- rhombohedral Y2C in R-3m, (10-17) face: LDA work function 2.99 eV; vs measured: Y2C (R-3m): work function 2.9 eV (polycrystal, photoelectron spectroscopy)
- perovskite-type TmRh3B, (111) face: r²SCAN work function 4.66 eV